First-principles data

crystal; space group; case; theory; remark; volume per atom [Å3/atom]; experiment
1T-palladium diselenide; -; -; optB88-vdW; -; 21.1; PdSe2 (Pbca): volume = 21.20 Å³/atom (diffraction)
B1 Sc3; R-3m, rhombohedral; -; r²SCAN; -; 20.9; -
ScTi3P2; I4mm; -; r²SCAN; -; 15.6; -
Hf2 Ir1 Ni2 Sc2 Zn1; R-3m, rhombohedral; 2 + 2 superlattice; r²SCAN; -; 16.7; -
Al1 Fe1 La2 O6; Fm-3m, cubic; 1 + 1 superlattice; GGA-PBEsol; doubtful: the run may have ended in a false, metastable or unconverged electronic or spin state; 11.1; -
Cr3Si-type trimolybdenum silicide; -; -; vdW-DF3-opt1; -; 14.5; volume = 14.58 Å³/atom (diffraction)
SrAgBi; P63mc; -; r²SCAN; -; 30.2; SrAgBi (P63/mmc): volume = 29.10 Å³/atom (diffraction)
Ge2 Ni2 Ti1; I4/mmm, tetragonal; -; MACE-MPA-0 (machine-learned potential); -; 14.1; -
Fe1 Rh3; P6_3/mmc, hexagonal; -; r²SCAN; doubtful; 13.5; -
Au1 Pd1 Ti1; Cmme, orthorhombic; 2 + 2 superlattice; r²SCAN; -; 16.1; -
MnAsTe2; R-3m; 4 + 4 superlattice; GGA-PBEsol; -; 23.5; -
Ag1 Cu1 In1 Sc1; F-43m, cubic; -; HSE; -; 18.0; -
Ag1 Au1 Cu4; C2/m, monoclinic; 2 + 2 superlattice; r²SCAN; -; 13.5; -
Co2Cu2NiAg; Amm2; 1 + 1 superlattice; PET-OMat-S (machine-learned potential); -; 12.4; -
Ca1 O6 Sr1 Ti2; P4/mmm, tetragonal; 1 + 1 superlattice; rigid-ion Morse (force field); -; 11.7; -
As2 C1 Cs1 K1; C2/m, monoclinic; 2 + 2 superlattice; r²SCAN; -; 36.7; -
Ti6TeS; C2/m; 2 + 2 superlattice; PET-OMAD-S (machine-learned potential); -; 16.3; -
Mg2 S2 Se1 Te1 Zn2; Pmm2, orthorhombic; 1 + 1 superlattice; AM05; -; 24.7; -
Ir2 V1; C2/m, monoclinic; -; GGA-PBEsol; -; 13.6; -
C2 Cr1 Mo1 Ta1 V1; Pm, monoclinic; 2 + 2 superlattice; HSE; -; 11.5; -
Ir3 Sn1; Pm-3m, cubic; -; r²SCAN; doubtful; 15.5; -
Au1 Hf3; P4/mmm, tetragonal; -; GGA-PBEsol; -; 20.0; -
Ge1 Si1; P2_1, monoclinic; 2 + 2 superlattice; GFN1-xTB (tight binding); -; 21.3; -
Ag2 Ba1 Sb2; I4/mmm, tetragonal; -; GGA-PBEsol; -; 26.5; -
FrCsPtH2; I4mm; 1 + 1 superlattice; r²SCAN; -; 27.1; -
Ag2 Li1 P2 Yb1; P-3m1, trigonal; -; HSE; -; 17.8; -
N1 O1 Ti4 Zn2; C2/m, monoclinic; 2 + 2 superlattice; GGA-PBEsol; -; 12.3; -
Hf2 Nb1 Si2 Ta1; Pma2, orthorhombic; 2 + 2 superlattice; r²SCAN; -; 17.2; -
InSe; Pnnm; -; GGA-PBEsol; doubtful: it relaxed to a cell whose proportions differ from the given one's by over 8%; 25.5; -
Cu4TiGeS6; Cm; -; PET-MAD-S 1.6 (machine-learned potential); -; 18.4; -
Cd1 Nb2 Ti1; P4_2/mmc, tetragonal; -; HSE; -; 18.0; -
Co1 Ni1; P4/nmm, tetragonal; 2 + 2 superlattice; GGA-PBEsol; -; 10.3; -